Computed values

compound & space group & system & theory & remark & result & experiment \\
\hline
GeSi2N4 & P21/m & (010) surface, 7.5 Å film & PBE & - & surface energy per unit area 2.39 J m⁻² & - \\
In2Ga2AlSb5 & R3m & (11-20) surface, 9.0 Å film & PBEsol & doubtful: it includes the strain energy of another functional's geometry & surface energy per unit area 0.47 J m⁻² & - \\
Ag$_{2}$Al$_{2}$SeS$_{3}$ & C2, no. 5 & - & LDA & - & direction-averaged hole mass m$_{h}$ (harmonic mean) 0.519 m0; mixing enthalpy with respect to I$\bar{4}$2d AgAlSe$_{2}$ and I$\bar{4}$2d AgAlS$_{2}$ 3.471 meV per atom & - \\
ScInGaN3 & P3m1 & (11-20) surface, 9.5 Å film & PET-OMat-S (machine-learned potential) & - & surface energy per unit area 1.55 J m⁻² & - \\
HfPdBi & I4mm & (110) surface, 11.9 Å film & PBE & - & surface energy per unit area 0.98 J m⁻² & - \\
wurtzite aluminum arsenide & P6$_{3}$mc, no. 186 & - & PET-MAD-S 1.6 (machine-learned potential) & - & E$_{f}$ -0.61 eV/atom & AlAs (F-43m): formation enthalpy = -27.8 kcal/mol (298 K) \\
Sr$_{2}$HfTiO$_{6}$ & I4/m, no. 87 & (100) surface plane, 11.3 Å thin film & PBEsol & - & VBM depth below vacuum 6.14 eV & - \\
Li$_{2}$CSe$_{3}$ & P6$_{3}$/mcm, no. 193 & - & r2SCAN & - & density of states within about 0.4 eV of the Fermi energy 0.122 states/eV per atom & - \\
delta′-niobium nitride & P6$_{3}$/mmc, no. 194 & (10$\bar{1}$0) surface plane, 10.2 Å thin film & PBEsol & - & work function 3.74 eV & NbN (phase not stated): work function = 3.92 eV \\
B1 silver chloride & - & - & PBE & - & unit-cell parameter a 5.612 Å; volumetric mass density 5.387 g/cm^3; average nearest-neighbor distance 2.806 Å; mean Cl–neighbor distance (6 nearest neighbors) 2.806 Å & a = 5.54 Å, density = 5.578 g/cm³ \\
SnBiSbS$_{4}$ & - & neutral V$_{S}$ (next to 3 Bi) in a sheet, 28 atoms per supercell & PBEsol & doubtful & calculated largest eigenvalue gap in the neighborhood of the Fermi level 0.224 eV & - \\
NbO2 & P63/mmc & - & PBE & doubtful: it includes the strain energy of another functional's geometry & E$_{f}$ -2.26 eV/atom & NbO2 (I41/a): formation enthalpy = -796.2 kJ/mol (298 K) \\
PtSiS & P2$_{1}$3, no. 198 & (001) surface plane, 11.7 Å thin film & vdW-DF-cx & - & VBM depth below vacuum 5.64 eV & - \\
bismuth sulfide & - & 2D form & PBEsol & - & electron affinity 5.37 eV & - \\
baddeleyite-type hafnium oxide & - & - & PBEsol & - & unit-cell parameter a 5.096 Å; b lattice parameter 5.177 Å; lattice constant c 5.271 Å & a = 5.117, b = 5.175, c = 5.291 Å (on the paper's own axes) \\
SrSnP & P4/nmm, no. 129 & (100) surface plane, 6.5 Å thin film & PW91 & doubtful: it includes the strain energy of another functional's geometry & surface energy per unit area 0.71 J m⁻² & - \\